DFT results

formula, space group, case, functional, remark, result, lab value
wurtzite MgO, -, +3% biaxial strain in the (11-20) plane, r²SCAN, -, mean electron mass 0.36 electron masses, -
ScTaNb₂Mn₂, Imm2, -3% biaxial strain in the (001) plane, GGA-PBEsol, -, longest distance from Nb to its first shell of neighbours 3.051 Å; strain normal to the (001) plane 3.969 %, -
MnFe₂Ni₉, P4/mmm, -1.5% biaxial strain in the (110) plane, GGA-PBE, -, density of states within about 0.4 eV of the Fermi level 0.823 states/eV per atom; spin polarisation near the Fermi level -34.39 %; largest spin moment on one atom 3.210 μB, -
GeSnO₂, P2₁/m, -, rev-vdW-DF2, -, density 5.663 g/cm³; mean distance to the nearest neighbour 2.047 Å; lattice constant a 5.803 Å; lattice constant b 4.028 Å; lattice constant c 5.914 Å; β of the conventional cell 108.7 °, -
BaPbZr₂O₆, Pmm2, -1% biaxial strain in the (001) plane, MACE-MPA-0 (machine-learned potential), -, volume 15.2 Å³ per atom, -
BiCl3, -, sheet, HSE, -, theoretical band gap 4.30 eV, -
Nb₂CSn MAX phase, -, -, GGA-PBEsol, without LO-TO splitting, top optical phonon 650 cm⁻¹, -
RuPdCo₂Ge₄, Pm, -, GGA-PBE, -, energy of formation -0.24 eV per atom, -
Cs₂Zn₃N₂Se, P6/mmm, at 1.5 GPa, HSE06@PBE, -, theoretical band gap 1.15 eV, -
wurtzite InP, P6₃mc, -, PET-OMAD-S+D3(BJ) (machine-learned potential), -, shear modulus (Hill average) 30.22 GPa; Young's modulus (Hill average) 79.20 GPa; elastic constant C11 111.0 GPa; elastic constant C12 52.70 GPa; elastic constant C13 42.49 GPa; elastic constant C33 130.2 GPa, "InP (F-43m): shear modulus = 34 GPa, Young's modulus = 89 GPa"
InAlP₂, P-4m2, -0.8% biaxial strain in the (001) plane, r²SCAN, -, lowest optical phonon at the zone centre (negative if imaginary) 105.9 cm⁻¹, -
Al₄AsSb₃, Cm, -, GGA-PBEsol, -, volume 27.6 Å³ per atom, -
In₂AlN₃, P3m1, -, GGA-PBEsol, -, volume 13.8 Å³ per atom, -
AgCuHgI₄, P222, -, GFN1-xTB (tight binding), -, lowest optical phonon at the zone centre (negative if imaginary) 43.02 cm⁻¹, -
MgZn4O5, I-4m2, +1% biaxial strain in the (110) plane, MACE-MPA-0 (machine-learned potential), -, volume 12.4 Å³ per atom, -
CrNiSb, P-62m, -0.5% biaxial strain in the (0001) plane, PET-OMat-S (machine-learned potential), -, "energy relative to the unstrained cell 0.223 meV/atom; mean in-plane stress, positive in tension -0.447 GPa", -
α-Hf, -, +1.5% biaxial strain in the (10-10) plane, GGA-PBEsol, -, lowest optical phonon at the zone centre (negative if imaginary) 76.16 cm⁻¹, -
SbF₃, Fm-3m, -, GGA-PBE, -, theoretical band gap 3.44 eV, SbF3 (Ama2): optical gap = 4.3 eV (UV-vis-NIR absorption edge)
GePtS2Se2, P3m1, +1.5% biaxial strain in the (0001) plane, PBE+D3(BJ), -, strain normal to the (0001) plane -1.972 %, -
NbMoN₂, P-6m2, -2% biaxial strain in the (0001) plane, PW91, -, "density of states within about 0.2 eV of the Fermi level 0.498 states/eV per atom; mean Fermi velocity 3.633 10⁵ m/s; energy relative to the unstrained cell 17.22 meV/atom; mean in-plane stress, positive in tension -13.66 GPa", -
Sn₆O, P-31m, -, SevenNet-0 (machine-learned potential), -, lowest optical phonon at the zone centre (negative if imaginary) -28.14 cm⁻¹, -
InAs, P4/mmm, -, vdW-DF-C09, -, volume 24.0 Å³ per atom, InAs (F-43m): volume = 27.79 Å³/atom (diffraction)
PtSSe, -, "freestanding sheet, -2% biaxial strain in its plane", LDA+SOC, -, theoretical band gap 1.33 eV, -
Mn3Ni, Pm-3m, -, GGA-PBEsol, doubtful; without LO-TO splitting, top optical phonon 268 cm⁻¹, -